Relaxed structures from a DFT study of Nb on Zr's site in ZrO2 (Pca21)

They can include metastable forms and reference structures, such as a clean host or a free molecule. Learned potentials proposed many of the starting structures, and made any amorphous part.

A periodic cell (NbO64Zr31, charge -3), relaxed in r2SCAN with forces of up to 0.20 eV/Å left:
96
Lattice="10.5722 0 0 5.2861 -10.1442 0 5.2861 0 -10.1948" pbc="T T T"
Zr 13.193 -6.452 -10.002
Nb 10.814 -8.442 -9.682
O 14.617 -9.932 -8.97
O 19.917 -9.932 -8.964
O 11.981 -0.177 -8.97
O 6.66 -0.122 -8.976
O 17.301 -5.278 -8.904
O 9.337 -4.863 -8.941
O 14.656 -4.875 -8.883
O 12.015 -5.138 -8.846
O 8.75 -7.345 -8.497
O 16.558 -7.95 -8.371
O 5.992 -2.874 -8.365
O 11.285 -2.84 -8.368
O 8.613 -2.159 -8.367
O 13.933 -2.152 -8.374
O 13.875 -7.159 -8.12
Zr 18.354 -8.983 -7.72
Zr 10.49 -6.27 -7.656
Zr 7.779 -3.878 -7.663
Zr 10.39 -1.158 -7.697
Zr 5.147 -1.128 -7.715
Zr 12.998 -8.948 -7.625
O 11.024 -8.292 -7.564
Zr 15.721 -6.227 -7.63
Zr 13.102 -3.846 -7.628
O 9.16 -9.958 -6.409
O 14.491 -9.958 -6.412
O 6.522 -5.248 -6.355
O 9.16 -4.883 -6.393
O 6.58 -0.304 -6.37
O 11.83 -0.205 -6.441
O 11.851 -5.28 -6.334
O 14.474 -4.84 -6.344
O 7.266 -7.947 -5.902
O 15.209 -7.211 -5.777
O 7.254 -2.915 -5.801
O 12.516 -2.889 -5.801
O 4.59 -2.183 -5.84
O 9.886 -2.198 -5.847
O 12.628 -8.039 -5.595
O 9.88 -7.155 -5.634
Zr 16.034 -8.969 -5.179
Zr 10.761 -8.926 -5.193
Zr 8.092 -6.256 -5.081
Zr 13.411 -6.241 -5.077
Zr 5.465 -3.861 -5.086
Zr 10.739 -3.906 -5.091
Zr 8.119 -1.187 -5.116
Zr 13.4 -1.17 -5.138
O 9.352 -9.949 -3.886
O 14.644 -9.941 -3.881
O 11.973 -0.172 -3.92
O 12 -5.255 -3.801
O 6.728 -5.236 -3.789
O 9.355 -4.89 -3.817
O 14.656 -4.881 -3.811
O 6.703 -0.193 -3.842
O 5.981 -7.944 -3.398
O 5.978 -2.865 -3.263
O 11.264 -2.883 -3.267
O 3.336 -2.182 -3.297
O 8.632 -2.224 -3.307
O 11.213 -7.981 -3.212
O 8.575 -7.249 -3.217
O 13.904 -7.22 -3.229
Zr 7.679 -8.999 -2.578
Zr 13.038 -8.951 -2.59
Zr 5.115 -1.147 -2.592
Zr 5.145 -6.285 -2.547
Zr 10.335 -6.279 -2.516
Zr 7.786 -3.899 -2.505
Zr 13.033 -3.87 -2.545
Zr 10.393 -1.143 -2.534
O 14.312 -10.075 -1.403
O 1.362 -0.391 -1.42
O 9.15 -9.911 -1.313
O 11.769 -5.296 -1.265
O 3.849 -4.865 -1.286
O 9.146 -4.865 -1.267
O 6.459 -0.179 -1.299
O 6.459 -5.249 -1.22
O 7.005 -7.969 -0.888
O 4.521 -7.27 -0.816
O 12.474 -7.946 -0.731
O 1.95 -2.951 -0.677
O 7.205 -2.853 -0.729
O 4.553 -2.167 -0.745
O 9.867 -2.212 -0.723
O 9.75 -7.272 -0.633
Zr 2.758 -1.144 -0.059
Zr 10.718 -8.957 -0.045
Zr 13.394 -6.238 -0.047
Zr 5.434 -3.857 0.001
Zr 10.703 -3.924 -0.011
Zr 8.11 -1.15 -0.049

A periodic cell (NbO64Zr31, charge -3, atomic moments summing to 1.6 μB), relaxed in r2SCAN with forces of up to 0.12 eV/Å left:
96
Lattice="10.5722 0 0 5.2861 -10.1442 0 5.2861 0 -10.1948" pbc="T T T"
Zr 13.299 -6.424 -10.077
Nb 11.195 -8.766 -9.969
O 14.66 -9.987 -8.963
O 19.945 -9.939 -8.973
O 11.999 -0.194 -8.955
O 11.962 -5.277 -8.868
O 17.281 -5.271 -8.913
O 9.338 -4.858 -8.915
O 14.63 -4.874 -8.901
O 6.685 -0.319 -8.871
O 16.549 -7.978 -8.362
O 11.301 -2.894 -8.362
O 8.649 -2.203 -8.385
O 8.604 -7.207 -8.321
O 5.979 -2.918 -8.348
O 13.927 -2.188 -8.349
O 13.916 -7.16 -8.184
O 11.126 -8.071 -7.914
Zr 18.388 -8.976 -7.721
Zr 13.022 -8.933 -7.677
Zr 7.759 -3.875 -7.661
Zr 5.118 -1.155 -7.689
Zr 10.414 -1.194 -7.686
Zr 10.39 -6.226 -7.601
Zr 15.721 -6.241 -7.64
Zr 13.073 -3.913 -7.649
O 14.481 -9.984 -6.428
O 9.18 -9.95 -6.406
O 9.152 -4.875 -6.36
O 6.535 -0.218 -6.354
O 11.848 -0.226 -6.438
O 6.517 -5.265 -6.34
O 11.818 -5.27 -6.329
O 14.462 -4.86 -6.335
O 7.27 -7.983 -5.87
O 15.19 -7.248 -5.813
O 7.244 -2.897 -5.813
O 12.527 -2.902 -5.813
O 4.602 -2.195 -5.808
O 9.892 -2.203 -5.843
O 12.583 -7.988 -5.658
O 9.888 -7.199 -5.724
Zr 16.035 -8.99 -5.207
Zr 10.775 -8.935 -5.138
Zr 8.091 -6.273 -5.089
Zr 13.439 -6.257 -5.05
Zr 5.466 -3.897 -5.059
Zr 10.751 -3.888 -5.07
Zr 8.111 -1.178 -5.127
Zr 13.41 -1.198 -5.148
O 9.366 -9.973 -3.884
O 14.653 -9.953 -3.888
O 11.98 -0.231 -3.896
O 6.773 -5.251 -3.776
O 12.029 -5.263 -3.791
O 9.385 -4.899 -3.812
O 14.707 -4.925 -3.774
O 6.719 -0.202 -3.827
O 5.984 -7.963 -3.469
O 8.666 -7.289 -3.322
O 6.002 -2.868 -3.263
O 11.28 -2.891 -3.257
O 3.35 -2.201 -3.296
O 8.652 -2.219 -3.319
O 11.252 -7.977 -3.224
O 13.945 -7.254 -3.196
Zr 7.727 -8.984 -2.668
Zr 13.054 -8.972 -2.57
Zr 5.121 -1.17 -2.58
Zr 10.383 -6.265 -2.531
Zr 7.795 -3.891 -2.504
Zr 13.067 -3.89 -2.524
Zr 10.401 -1.148 -2.545
Zr 5.216 -6.375 -2.436
O 14.306 -10.1 -1.412
O 9.128 -9.902 -1.332
O 11.788 -5.282 -1.26
O 3.85 -4.881 -1.252
O 9.147 -4.905 -1.27
O 1.238 -0.171 -1.327
O 6.45 -0.183 -1.286
O 7.077 -7.7 -1.197
O 6.466 -5.162 -1.23
O 4.557 -2.168 -0.753
O 12.511 -7.977 -0.703
O 9.826 -7.273 -0.666
O 4.593 -7.24 -0.65
O 1.927 -2.879 -0.724
O 7.216 -2.844 -0.714
O 9.873 -2.22 -0.73
Zr 10.726 -8.973 -0.028
Zr 13.414 -6.28 -0.003
Zr 5.426 -3.857 0.001
Zr 10.723 -3.915 -0.006
Zr 8.121 -1.151 -0.023
Zr 2.777 -1.105 -0.042

A periodic cell (NbO64Zr31, charge -2, atomic moments summing to 0.9 μB), relaxed in r2SCAN with forces of up to 0.18 eV/Å left:
96
Lattice="10.5722 0 0 5.2861 -10.1442 0 5.2861 0 -10.1948" pbc="T T T"
Nb 10.759 -9.042 -10.166
Zr 18.693 -6.288 -10.183
Zr 10.743 -3.882 -10.189
Zr 13.483 -1.178 -10.144
O 14.615 -9.953 -8.925
O 11.993 -5.27 -8.913
O 17.268 -5.28 -8.911
O 9.356 -4.873 -8.91
O 14.634 -4.885 -8.913
O 6.718 -0.208 -8.881
O 11.939 -0.219 -8.915
O 19.791 -9.789 -8.847
O 16.551 -7.957 -8.377
O 11.294 -7.938 -8.383
O 13.924 -7.26 -8.372
O 5.998 -2.898 -8.398
O 8.637 -2.194 -8.357
O 13.907 -2.199 -8.356
O 8.6 -7.2 -8.309
O 11.271 -2.904 -8.347
Zr 13.041 -8.956 -7.652
Zr 15.696 -6.254 -7.654
Zr 7.748 -3.896 -7.657
Zr 10.406 -1.181 -7.664
Zr 5.087 -1.14 -7.718
Zr 18.304 -8.968 -7.641
Zr 10.399 -6.266 -7.646
Zr 13.047 -3.905 -7.644
O 14.441 -9.955 -6.383
O 6.496 -5.265 -6.356
O 11.788 -5.267 -6.358
O 9.141 -4.876 -6.352
O 14.432 -4.891 -6.358
O 6.509 -0.179 -6.36
O 11.793 -0.197 -6.365
O 9.143 -9.955 -6.332
O 12.505 -7.953 -5.823
O 7.217 -7.943 -5.801
O 9.875 -7.261 -5.806
O 15.145 -7.273 -5.834
O 7.217 -2.885 -5.832
O 12.508 -2.891 -5.823
O 4.568 -2.213 -5.822
O 9.874 -2.188 -5.826
Zr 10.734 -8.973 -5.093
Zr 16.029 -8.963 -5.109
Zr 13.386 -6.266 -5.093
Zr 8.093 -6.249 -5.082
Zr 5.454 -3.884 -5.083
Zr 10.733 -3.89 -5.1
Zr 8.091 -1.181 -5.128
Zr 13.397 -1.203 -5.094
O 9.371 -9.978 -3.805
O 14.644 -9.957 -3.836
O 12.013 -5.273 -3.816
O 6.749 -5.241 -3.795
O 9.386 -4.898 -3.804
O 14.656 -4.905 -3.804
O 6.725 -0.198 -3.819
O 12.001 -0.184 -3.825
O 11.29 -7.97 -3.264
O 5.998 -7.942 -3.307
O 8.648 -7.289 -3.279
O 13.923 -7.282 -3.276
O 5.998 -2.882 -3.263
O 11.309 -2.884 -3.297
O 3.365 -2.207 -3.264
O 8.638 -2.203 -3.335
Zr 10.414 -1.191 -2.571
Zr 7.745 -8.969 -2.538
Zr 13.073 -8.988 -2.536
Zr 5.123 -6.288 -2.505
Zr 10.411 -6.279 -2.543
Zr 7.793 -3.86 -2.51
Zr 13.058 -3.905 -2.545
Zr 5.143 -1.18 -2.534
O 9.157 -9.963 -1.269
O 14.468 -9.983 -1.288
O 6.493 -5.258 -1.256
O 11.786 -5.277 -1.273
O 3.861 -4.884 -1.26
O 9.129 -4.95 -1.267
O 1.27 -0.285 -1.274
O 6.519 -0.182 -1.278
O 9.829 -2.327 -0.886
O 7.214 -7.957 -0.77
O 12.501 -7.969 -0.713
O 4.545 -7.27 -0.721
O 9.858 -7.29 -0.72
O 1.949 -2.918 -0.712
O 7.213 -2.881 -0.713
O 4.575 -2.188 -0.712
Zr 10.736 -8.992 -0.009
Zr 8.069 -6.287 -0.005
Zr 10.74 -3.91 -0.005
Zr 2.793 -1.187 -0.003

A periodic cell (NbO64Zr31, charge -5), relaxed in r2SCAN with forces of up to 0.19 eV/Å left:
96
Lattice="10.5722 0 0 5.2861 -10.1442 0 5.2861 0 -10.1948" pbc="T T T"
Zr 13.176 -6.469 -9.984
Zr 19.055 -6.506 -10.047
Nb 10.984 -8.498 -9.838
O 14.601 -9.964 -8.961
O 19.827 -9.852 -8.957
O 17.285 -5.281 -8.973
O 11.998 -5.116 -8.885
O 9.345 -4.835 -8.898
O 14.635 -4.846 -8.893
O 6.626 -0.225 -8.915
O 11.935 -0.199 -8.94
O 11.296 -2.833 -8.374
O 8.621 -2.184 -8.385
O 13.933 -2.134 -8.359
O 16.488 -8.004 -8.314
O 5.985 -2.881 -8.341
O 13.882 -7.116 -8.093
O 8.468 -7.121 -7.979
Zr 18.317 -8.992 -7.654
Zr 13.008 -8.926 -7.654
O 11.033 -8.279 -7.723
Zr 10.444 -6.306 -7.653
Zr 15.741 -6.208 -7.674
Zr 7.756 -3.911 -7.707
Zr 13.091 -3.858 -7.655
Zr 10.373 -1.178 -7.689
Zr 5.115 -1.084 -7.716
O 9.165 -9.954 -6.375
O 14.47 -9.968 -6.404
O 6.543 -5.257 -6.382
O 11.866 -5.264 -6.377
O 9.193 -4.848 -6.375
O 14.505 -4.816 -6.362
O 11.826 -0.227 -6.418
O 6.556 -0.27 -6.335
O 7.269 -8.029 -5.774
O 15.225 -7.205 -5.802
O 7.261 -2.905 -5.811
O 12.527 -2.887 -5.816
O 4.598 -2.173 -5.82
O 9.895 -2.187 -5.832
O 12.602 -8.001 -5.657
O 9.946 -7.169 -5.63
Zr 16.017 -8.975 -5.178
Zr 10.793 -8.939 -5.136
Zr 8.131 -6.274 -5.143
Zr 13.429 -6.228 -5.132
Zr 5.487 -3.858 -5.108
Zr 10.753 -3.907 -5.1
Zr 8.115 -1.184 -5.094
Zr 13.403 -1.195 -5.107
O 9.385 -9.97 -3.866
O 14.669 -9.951 -3.855
O 11.978 -0.215 -3.883
O 12.022 -5.254 -3.847
O 6.758 -5.245 -3.837
O 9.369 -4.885 -3.823
O 14.674 -4.867 -3.815
O 6.751 -0.161 -3.799
O 5.974 -7.946 -3.463
O 8.62 -7.261 -3.307
O 13.897 -7.218 -3.331
O 11.28 -2.88 -3.279
O 5.989 -2.849 -3.292
O 3.333 -2.195 -3.27
O 8.644 -2.235 -3.308
O 11.249 -7.975 -3.168
Zr 7.694 -8.953 -2.632
Zr 5.167 -6.3 -2.596
Zr 5.116 -1.162 -2.563
Zr 13.086 -8.896 -2.517
Zr 10.342 -6.254 -2.514
Zr 7.784 -3.915 -2.516
Zr 13.036 -3.929 -2.502
Zr 10.407 -1.159 -2.508
O 11.674 -5.175 -1.364
O 8.964 -0.021 -1.415
O 9.104 -9.911 -1.313
O 6.407 -5.188 -1.284
O 9.084 -4.892 -1.268
O 1.239 -0.196 -1.323
O 6.415 -0.159 -1.268
O 3.848 -4.963 -1.236
O 7.082 -7.789 -1.113
O 4.521 -7.54 -1.091
O 4.535 -2.176 -0.753
O 1.932 -2.875 -0.716
O 7.183 -2.834 -0.746
O 9.86 -2.217 -0.7
O 12.519 -7.981 -0.615
O 9.794 -7.264 -0.645
Zr 2.721 -1.099 -0.05
Zr 10.692 -8.948 -0.017
Zr 5.418 -3.867 -0.01
Zr 10.708 -3.942 -0.014
Zr 8.068 -1.149 -0.015

A periodic cell (NbO64Zr31, charge -4, atomic moments summing to 0.8 μB), relaxed in r2SCAN with forces of up to 0.25 eV/Å left:
96
Lattice="10.5722 0 0 5.2861 -10.1442 0 5.2861 0 -10.1948" pbc="T T T"
Zr 10.706 -3.842 -10.19
Zr 13.173 -6.468 -9.978
Nb 11.104 -8.631 -9.853
O 14.63 -9.973 -8.961
O 19.902 -9.911 -8.974
O 11.974 -0.172 -8.953
O 17.274 -5.263 -8.919
O 9.332 -4.86 -8.948
O 14.633 -4.86 -8.885
O 6.667 -0.28 -8.886
O 11.986 -5.143 -8.84
O 16.516 -7.966 -8.353
O 11.298 -2.84 -8.367
O 8.634 -2.193 -8.386
O 8.598 -7.212 -8.338
O 5.978 -2.901 -8.335
O 13.924 -2.154 -8.349
O 13.867 -7.131 -8.084
Zr 18.368 -8.966 -7.717
O 11.062 -8.267 -7.722
Zr 10.469 -6.305 -7.684
Zr 7.77 -3.884 -7.668
Zr 10.398 -1.175 -7.686
Zr 5.121 -1.125 -7.7
Zr 13.019 -8.948 -7.635
Zr 15.71 -6.221 -7.639
Zr 13.092 -3.869 -7.631
O 9.165 -9.956 -6.403
O 14.488 -9.982 -6.406
O 6.526 -5.265 -6.353
O 9.174 -4.878 -6.395
O 11.839 -0.221 -6.431
O 11.842 -5.289 -6.338
O 14.481 -4.837 -6.333
O 6.559 -0.277 -6.332
O 7.269 -7.979 -5.865
O 15.203 -7.228 -5.793
O 7.258 -2.916 -5.798
O 12.519 -2.898 -5.796
O 4.594 -2.189 -5.811
O 9.888 -2.207 -5.842
O 9.891 -7.19 -5.706
O 12.605 -8.017 -5.62
Zr 16.031 -8.981 -5.194
Zr 10.773 -8.931 -5.167
Zr 8.108 -6.258 -5.112
Zr 13.428 -6.246 -5.075
Zr 5.472 -3.885 -5.069
Zr 10.741 -3.913 -5.094
Zr 8.115 -1.19 -5.101
Zr 13.404 -1.185 -5.138
O 9.364 -9.96 -3.883
O 14.657 -9.954 -3.874
O 11.977 -0.217 -3.889
O 12.012 -5.256 -3.8
O 6.761 -5.243 -3.791
O 9.371 -4.901 -3.828
O 14.684 -4.903 -3.79
O 6.721 -0.19 -3.813
O 5.97 -7.955 -3.462
O 8.629 -7.266 -3.302
O 5.985 -2.856 -3.268
O 11.262 -2.887 -3.258
O 3.335 -2.186 -3.287
O 8.642 -2.227 -3.299
O 11.225 -7.971 -3.217
O 13.91 -7.234 -3.243
Zr 7.698 -8.966 -2.642
Zr 13.04 -8.94 -2.563
Zr 5.114 -1.155 -2.578
Zr 5.176 -6.354 -2.476
Zr 10.348 -6.263 -2.509
Zr 7.783 -3.901 -2.498
Zr 13.043 -3.884 -2.537
Zr 10.399 -1.143 -2.515
O 14.269 -10.108 -1.417
O 9.103 -9.9 -1.322
O 11.789 -5.284 -1.261
O 3.842 -4.872 -1.268
O 9.174 -4.837 -1.286
O 1.233 -0.176 -1.317
O 6.42 -0.164 -1.278
O 6.436 -5.178 -1.225
O 7.031 -7.747 -1.141
O 4.482 -7.326 -0.813
O 4.54 -2.158 -0.75
O 12.458 -7.953 -0.707
O 9.766 -7.26 -0.654
O 1.917 -2.879 -0.724
O 7.202 -2.831 -0.728
O 9.873 -2.19 -0.69
Zr 10.689 -8.946 -0.029
Zr 13.42 -6.268 -0.02
Zr 10.703 -3.918 -0.003
Zr 2.744 -1.103 -0.046
Zr 8.095 -1.137 -0.02

A periodic cell (NbO64Zr31, charge -2, atomic moments summing to 0.9 μB), relaxed in r2SCAN with forces of up to 0.19 eV/Å left:
96
Lattice="10.5722 0 0 5.2861 -10.1442 0 5.2861 0 -10.1948" pbc="T T T"
Zr 18.696 -6.277 -10.181
Zr 10.728 -3.864 -10.185
Zr 16.046 -3.882 -10.18
Zr 8.085 -1.134 -10.19
Nb 10.825 -8.981 -10.139
O 14.635 -9.976 -8.923
O 19.87 -9.926 -8.901
O 12.004 -5.266 -8.91
O 17.283 -5.278 -8.905
O 9.359 -4.878 -8.906
O 14.633 -4.879 -8.917
O 11.978 -0.204 -8.913
O 6.65 -0.334 -8.825
O 11.292 -7.953 -8.377
O 16.567 -7.968 -8.365
O 13.947 -7.271 -8.414
O 11.286 -2.893 -8.354
O 8.649 -2.207 -8.353
O 13.924 -2.195 -8.375
O 8.624 -7.231 -8.331
O 5.975 -2.933 -8.329
Zr 13.025 -8.971 -7.682
Zr 18.354 -8.969 -7.663
Zr 15.692 -6.258 -7.66
Zr 10.42 -6.258 -7.646
Zr 7.761 -3.887 -7.642
Zr 13.059 -3.896 -7.641
Zr 5.106 -1.171 -7.647
Zr 10.408 -1.186 -7.65
O 9.156 -9.956 -6.354
O 14.444 -9.968 -6.379
O 6.504 -5.272 -6.351
O 11.798 -5.26 -6.352
O 9.154 -4.878 -6.356
O 14.44 -4.886 -6.358
O 11.81 -0.203 -6.371
O 6.505 -0.189 -6.317
O 7.235 -7.958 -5.831
O 12.504 -7.933 -5.827
O 9.874 -7.262 -5.82
O 15.146 -7.269 -5.845
O 7.237 -2.891 -5.798
O 12.516 -2.879 -5.819
O 4.582 -2.201 -5.801
O 9.878 -2.188 -5.813
Zr 16.031 -8.961 -5.13
Zr 10.755 -8.949 -5.085
Zr 8.097 -6.256 -5.101
Zr 13.394 -6.261 -5.085
Zr 5.457 -3.898 -5.078
Zr 10.749 -3.882 -5.092
Zr 8.1 -1.171 -5.104
Zr 13.393 -1.185 -5.088
O 9.37 -9.963 -3.818
O 14.657 -9.949 -3.831
O 6.749 -5.248 -3.8
O 12.019 -5.247 -3.806
O 9.376 -4.878 -3.815
O 14.673 -4.899 -3.793
O 6.735 -0.184 -3.792
O 11.998 -0.183 -3.817
O 6.005 -7.929 -3.356
O 11.304 -7.945 -3.266
O 8.673 -7.265 -3.304
O 13.932 -7.262 -3.264
O 6.007 -2.866 -3.27
O 11.291 -2.873 -3.266
O 3.36 -2.19 -3.264
O 8.656 -2.181 -3.274
Zr 7.751 -8.93 -2.557
Zr 10.427 -6.246 -2.551
Zr 13.083 -8.965 -2.53
Zr 5.148 -6.299 -2.487
Zr 7.776 -3.865 -2.542
Zr 13.062 -3.881 -2.522
Zr 5.131 -1.169 -2.541
Zr 10.428 -1.157 -2.533
O 14.434 -9.994 -1.298
O 9.169 -9.912 -1.277
O 11.803 -5.269 -1.262
O 6.501 -5.2 -1.259
O 9.151 -4.879 -1.273
O 1.286 -0.231 -1.262
O 6.509 -0.184 -1.256
O 3.869 -4.879 -1.25
O 7.205 -7.849 -0.866
O 12.505 -7.965 -0.707
O 4.564 -7.261 -0.71
O 9.878 -7.248 -0.735
O 1.94 -2.892 -0.709
O 7.219 -2.854 -0.72
O 4.577 -2.175 -0.728
O 9.868 -2.203 -0.723
Zr 10.732 -8.951 -0.003
Zr 8.09 -6.245 -0.015
Zr 8.114 -1.154 -0.004

A periodic cell (NbO64Zr31, charge -5), relaxed in r2SCAN with forces of up to 0.28 eV/Å left:
96
Lattice="10.5722 0 0 5.2861 -10.1442 0 5.2861 0 -10.1948" pbc="T T T"
Zr 13.17 -6.459 -9.962
Nb 11.163 -8.636 -9.84
O 19.876 -9.868 -8.976
O 9.317 -4.83 -8.952
O 11.96 -0.15 -8.951
O 14.645 -9.962 -8.948
O 17.266 -5.237 -8.919
O 14.622 -4.834 -8.891
O 11.971 -5.118 -8.848
O 6.633 -0.288 -8.839
O 11.286 -2.818 -8.373
O 8.622 -2.164 -8.375
O 13.91 -2.135 -8.37
O 16.502 -7.94 -8.347
O 8.567 -7.18 -8.32
O 5.958 -2.883 -8.33
O 13.872 -7.1 -8.068
Zr 18.349 -8.94 -7.715
O 11.038 -8.268 -7.684
Zr 10.455 -6.307 -7.704
Zr 7.76 -3.847 -7.671
Zr 10.389 -1.155 -7.681
Zr 5.09 -1.089 -7.695
Zr 12.996 -8.913 -7.64
Zr 15.704 -6.185 -7.643
Zr 13.078 -3.848 -7.643
O 14.478 -9.952 -6.407
O 9.146 -9.919 -6.394
O 9.164 -4.844 -6.396
O 11.828 -0.19 -6.43
O 11.838 -5.267 -6.341
O 6.518 -5.241 -6.349
O 14.475 -4.8 -6.338
O 6.547 -0.254 -6.313
O 7.253 -7.949 -5.856
O 15.196 -7.188 -5.787
O 7.242 -2.89 -5.795
O 12.503 -2.866 -5.816
O 4.574 -2.16 -5.812
O 9.871 -2.18 -5.838
O 9.88 -7.153 -5.701
O 12.602 -7.986 -5.609
Zr 10.763 -8.898 -5.173
Zr 16.015 -8.947 -5.199
Zr 8.1 -6.224 -5.119
Zr 13.416 -6.209 -5.077
Zr 5.461 -3.856 -5.068
Zr 10.731 -3.892 -5.105
Zr 8.097 -1.156 -5.103
Zr 13.387 -1.157 -5.139
O 9.352 -9.935 -3.891
O 14.638 -9.919 -3.881
O 11.962 -0.183 -3.901
O 6.75 -5.212 -3.79
O 11.995 -5.224 -3.793
O 9.358 -4.866 -3.831
O 14.671 -4.871 -3.791
O 6.708 -0.156 -3.806
O 5.952 -7.927 -3.463
O 8.62 -7.235 -3.309
O 5.967 -2.823 -3.274
O 11.247 -2.85 -3.283
O 3.318 -2.156 -3.296
O 8.616 -2.198 -3.306
O 11.208 -7.939 -3.215
O 13.891 -7.198 -3.247
Zr 7.686 -8.93 -2.647
Zr 13.024 -8.902 -2.561
Zr 5.094 -1.123 -2.571
Zr 5.161 -6.326 -2.47
Zr 10.337 -6.225 -2.504
Zr 7.769 -3.871 -2.494
Zr 13.02 -3.84 -2.52
Zr 10.379 -1.109 -2.53
O 14.248 -10.081 -1.427
O 1.193 -0.157 -1.351
O 9.113 -9.836 -1.344
O 11.784 -5.261 -1.253
O 3.829 -4.852 -1.271
O 9.165 -4.803 -1.293
O 6.406 -0.133 -1.274
O 7.037 -7.708 -1.155
O 6.419 -5.141 -1.228
O 4.475 -7.323 -0.834
O 4.518 -2.124 -0.76
O 12.446 -7.928 -0.702
O 1.887 -2.832 -0.742
O 7.182 -2.792 -0.737
O 9.848 -2.162 -0.703
O 9.771 -7.218 -0.648
Zr 10.668 -8.915 -0.027
Zr 13.43 -6.255 -0.015
Zr 10.704 -3.875 0
Zr 5.4 -3.806 0
Zr 8.081 -1.1 -0.028
Zr 2.712 -0.997 -0.029

A periodic cell (NbO64Zr31, charge -2, atomic moments summing to 0.8 μB), relaxed in r2SCAN with forces of up to 0.26 eV/Å left:
96
Lattice="10.5722 0 0 5.2861 -10.1442 0 5.2861 0 -10.1948" pbc="T T T"
Zr 18.671 -6.275 -10.175
Zr 10.706 -3.859 -10.184
Zr 15.997 -3.9 -10.188
Zr 13.304 -6.383 -10.121
Nb 11.104 -8.765 -10.018
O 14.641 -9.981 -8.952
O 19.927 -9.904 -8.969
O 11.952 -5.288 -8.877
O 17.267 -5.263 -8.905
O 14.614 -4.868 -8.898
O 9.328 -4.85 -8.893
O 6.651 -0.291 -8.868
O 11.983 -0.19 -8.937
O 16.541 -7.966 -8.364
O 11.285 -2.893 -8.356
O 8.633 -2.192 -8.376
O 8.587 -7.197 -8.308
O 13.909 -7.178 -8.255
O 5.969 -2.906 -8.348
O 13.911 -2.175 -8.348
O 11.148 -8.029 -8.065
Zr 18.368 -8.965 -7.701
Zr 13.018 -8.942 -7.704
Zr 10.405 -1.188 -7.669
Zr 5.097 -1.146 -7.686
Zr 10.37 -6.214 -7.594
Zr 15.697 -6.242 -7.635
Zr 7.742 -3.869 -7.642
Zr 13.055 -3.904 -7.641
O 14.452 -9.973 -6.421
O 9.163 -9.947 -6.394
O 6.516 -0.199 -6.358
O 11.827 -0.216 -6.41
O 6.494 -5.256 -6.336
O 11.79 -5.254 -6.328
O 9.136 -4.867 -6.344
O 14.434 -4.868 -6.33
O 7.244 -7.973 -5.855
O 15.159 -7.258 -5.823
O 9.871 -7.219 -5.759
O 7.229 -2.888 -5.801
O 12.512 -2.893 -5.808
O 4.585 -2.191 -5.807
O 9.876 -2.193 -5.836
O 12.545 -7.966 -5.721
Zr 16.015 -8.984 -5.187
Zr 10.759 -8.939 -5.122
Zr 8.078 -6.267 -5.09
Zr 5.446 -3.889 -5.057
Zr 10.739 -3.873 -5.06
Zr 8.098 -1.171 -5.12
Zr 13.397 -1.196 -5.131
Zr 13.413 -6.262 -5.048
O 9.357 -9.971 -3.864
O 14.642 -9.952 -3.875
O 6.753 -5.259 -3.768
O 12.018 -5.259 -3.786
O 9.371 -4.892 -3.8
O 14.697 -4.921 -3.766
O 6.709 -0.196 -3.822
O 11.975 -0.23 -3.849
O 5.971 -7.959 -3.451
O 8.664 -7.284 -3.328
O 6.001 -2.866 -3.258
O 3.349 -2.205 -3.285
O 8.659 -2.204 -3.3
O 11.259 -7.963 -3.24
O 13.941 -7.255 -3.192
O 11.275 -2.885 -3.24
Zr 7.733 -8.969 -2.655
Zr 13.049 -8.971 -2.558
Zr 5.114 -1.172 -2.568
Zr 10.383 -6.258 -2.53
Zr 7.779 -3.879 -2.505
Zr 13.062 -3.895 -2.52
Zr 10.39 -1.149 -2.526
Zr 5.212 -6.354 -2.447
O 14.32 -10.072 -1.389
O 9.114 -9.918 -1.312
O 9.123 -4.91 -1.254
O 6.445 -0.176 -1.277
O 1.238 -0.096 -1.251
O 7.05 -7.681 -1.191
O 11.772 -5.27 -1.247
O 6.46 -5.155 -1.231
O 3.838 -4.905 -1.236
O 12.499 -7.964 -0.702
O 9.808 -7.281 -0.689
O 1.922 -2.868 -0.718
O 7.21 -2.836 -0.707
O 4.545 -2.174 -0.741
O 9.868 -2.205 -0.721
O 4.608 -7.269 -0.597
Zr 10.717 -8.968 -0.015
Zr 2.774 -1.13 -0.021
Zr 8.108 -1.137 -0.013
